When Ru2VGe (Fm-3m) is calculated with vdW-DF3-opt2, the heat of formation is -0.33 eV/atom. When LiCaAlF6 (P-31c) is calculated with r²SCANh, the calculated lowest direct bandgap is 9.96 eV. As measured, it has an optical gap of 11.07 eV (VUV absorption edge at 112 nm). When Zn₂MoO₄(SeO₃) (P2₁, #4) is calculated with DFT-LDA, the heat of formation is -1.72 eV/atom. When rhombohedral BiI₃ (R3̄, #148) is calculated with HSE06+D3, the calculated lowest direct bandgap is 3.04 eV. Experiment gives it a smallest direct gap of 1.96 eV (single crystal, spectroscopic ellipsometry).